{"compound": "rocksalt GaN", "space_group": "Fm-3m, cubic", "lab value": "GaN (P63mc): band gap 3.34 eV", "method": "SCAN", "calculated E_gap [eV]": 1.06}
{"compound": "F6 Pt1 Zn1", "space_group": "R-3, rhombohedral", "method": "GW (G0W0@PBE)", "calculated E_gap [eV]": 5.12}